Computed values

Task: estimate the DFT-LDA result for TiMoP (No. 31) (-1.2% biaxial strain in the (001) plane).
Answer: density of states within about 0.4 eV of the Fermi energy 0.577 states/eV per atom

Task: estimate the MACE-MPA-0 (machine-learned potential) result for HfZr₃W₂N₆ (No. 164).
Answer: mean atomic volume 11.6 A^3/atom

Q: What does revPBE give for a 2D sheet of VZrSe₄ (+2.4% biaxial strain in its plane)?
A: The density of states within about 0.2 eV of the Fermi energy is 0.639 states/eV per atom, the near-E_F spin polarization is 85.85 %, the largest local spin magnetic moment μ_spin is 1.533 μ_B, the total energy per atom referenced to zero strain is 10.23 meV atom⁻¹ and the average in-plane stress σ_2D (+ tensile, − compressive) is 1.566 N/m.

Task: estimate the DFT (PBE) result for SnGeSSe₃ (No. 156) (-0.8% biaxial strain in the (0001) plane) (remark: doubtful: the gap is so narrow that the bands may be crossed or inverted).
Answer: calculated E_gap 0.07 eV

Task: estimate the DFT (PBEsol) result for A15 Nb₃Pt (-2% uniaxial strain along [110]).
Answer: mean atomic volume 16.7 A^3/atom
In experiments on unstrained Nb3Pt (Pm-3n), the volume is 17.13 Å³/atom (diffraction).

Task: estimate the DFT (PBE) result for Ag₃TaSb₂O₉ (No. 164) (remark: doubtful: it includes the strain energy of another functional's geometry).
Answer: heat of formation -1.16 eV/atom

Q: What does r2SCAN meta-GGA give for Si4GeSn3 (Cmm2)?
A: The heat of formation is 0.14 eV/atom.

Task: estimate the MACE-MPA-0+D3(BJ) (machine-learned potential) result for ordered Mg₀.₅Zn₀.₅O (No. 160).
Answer: mean atomic volume 12.0 A^3/atom